Computed values

Task: estimate the DFT (r2SCAN) result for an As dopant on a N site (site 6 of 7) in rhombohedral Cr3Hf2N7Ti2 (R3m) (14.3% As-doped) (remark: doubtful).
Answer: density of electronic states g(E) within roughly 0.4 eV on either side of the Fermi level 0.326 states/eV per atom, spin polarisation near the Fermi level -30.95 %, net spin magnetic moment per cell 6.076 μB and maximum spin magnetic moment on a single atom 2.574 μB

Task: estimate the DFT (r2SCAN) result for the tetragonal BiNbZr2 (110) surface (P4/mmm) (film thickness 7.8 Å).
Answer: average nearest-neighbor distance 2.950 angstrom, film thickness (nucleus to nucleus) 6.111 angstrom and minimum interatomic distance 2.886 angstrom

Q: What does DFT (r2SCAN) give for the tetragonal CaIrSn3 (100) surface (I4mm) (film thickness 4.7 Å)?
A: The density of electronic states g(E) within roughly 0.2 eV on either side of the Fermi level is 0.472 states/eV per atom.

Q: What does hybrid DFT (HSE06) give for a neutral vacant W site (site 3 of 3) in orthorhombic Mo5W7 (Cmmm) (24-atom supercell)?
A: The density of electronic states g(E) within roughly 0.4 eV on either side of the Fermi level is 0.456 states/eV per atom.

When bulk AsCaPt (I41md) is measured, the band gap is 0 eV (a metal, no gap).
Task: estimate the hybrid DFT (HSE06) result for the hexagonal AsCaPt (11-20) surface (P-6m2) (film thickness 10.5 Å).
Answer: calculated E_gap 0.00 eV

Q: What does r2SCAN+SOC give for a sheet of CdCl2-type CoCl2 (R-3m) (1 layer)?
A: The maximum spin magnetic moment on a single atom is 2.626 μB and the largest single-atom μ_orb (magnitude) is 0.084 μB.

Task: estimate the HSEsol result for Ta2WAl (P4/mmm).
Answer: density of electronic states g(E) within roughly 0.4 eV on either side of the Fermi level 0.413 states/eV per atom, Voigt–Reuss–Hill shear modulus 104.1 GPa, Young's modulus (Voigt–Reuss–Hill average) 269.8 GPa, elastic stiffness coefficient c11 312.9 GPa, elastic stiffness coefficient c12 184.5 GPa and elastic stiffness coefficient c13 154.0 GPa

Q: What does hybrid DFT (HSE06) give for Mo substituting for Fe (4-fold site) in Fe3O4 (Fd-3m) (1 in 12)?
A: The density of electronic states g(E) within roughly 0.4 eV on either side of the Fermi level is 0.146 states/eV per atom, the spin polarisation near the Fermi level is -100 %, the net spin magnetic moment per cell is 48 μB and the maximum spin magnetic moment on a single atom is 3.980 μB.